Computed values

When La2O3 (P6_3mc) is calculated with r2SCAN, the incompressibility is 106 GPa. Experimentally, La2O3 (P-3m1) has a bulk modulus of 102 GPa (powder, high-pressure X-ray diffraction).
When Na8Ta9N18 (C2/m) is calculated with r2SCAN, the incompressibility is 131 GPa.
We ran r2SCAN on Hf12Re5Os4Ag5 (Cmmm) and found that its incompressibility is 186 GPa.
We ran r2SCAN on ordered Sc0.25Al0.75N (Cm) and found that its incompressibility is 187 GPa.
When Sr3BN3 (P4/mmm) is calculated with r2SCAN+rVV10, the incompressibility is 75 GPa.
When Ni13Ir8Si2B6 (Fm-3m) is calculated with r2SCAN, the incompressibility is 279 GPa.
We ran r2SCAN on ordered In0.125Al0.875N (Cm) and found that its incompressibility is 199 GPa.
When rocksaline MgWN2 is calculated with r2SCAN+rVV10, the incompressibility is 284 GPa.
We ran r2SCAN on ordered Ni2Ge0.5Si0.5 (Pmn2_1) and found that its incompressibility is 196 GPa.
When Cu2NiAl (Pmma) is calculated with r2SCAN, the incompressibility is 167 GPa.
We ran r2SCAN on wurtz-stannite Ag2CdGeS4 and found that its incompressibility is 59 GPa.
When BaYHf2N4 (R-3m) is calculated with r2SCAN, the incompressibility is 173 GPa.
When NaRuO3 (Pnma) is calculated with r2SCAN, the incompressibility is 160 GPa.
We ran LDA on ScGe2 (Cmcm) and found that its incompressibility is 96 GPa.
We ran r2SCAN on Sr7Ga2Te8 (R-3m) and found that its incompressibility is 29 GPa.
When HgGeF6 (R-3) is calculated with r2SCAN, the incompressibility is 28 GPa.
We ran r2SCAN+rVV10 on SbTe2 (C2/m) and found that its incompressibility is 21 GPa.
When Mg2PdF6 (P4_2/mnm) is calculated with r2SCAN, the incompressibility is 103 GPa.
We ran r2SCAN+rVV10 on CsZnIn2As3 (P4_2/mmc) and found that its incompressibility is 49 GPa.
When Bi2Sb3As3O12 (P-1) is calculated with r2SCAN, the incompressibility is 17 GPa.
When Cu2MnN2 (R-3m) is calculated with r2SCAN, the incompressibility is 161 GPa.
When V3O4 (P1) is calculated with r2SCAN+U, the incompressibility is 150 GPa.
When Ba2Mg2Sb2Te (R-3m) is calculated with r2SCAN+rVV10, the incompressibility is 38 GPa.
When ScCoSi (P4/nmm) is calculated with r2SCAN, the incompressibility is 122 GPa.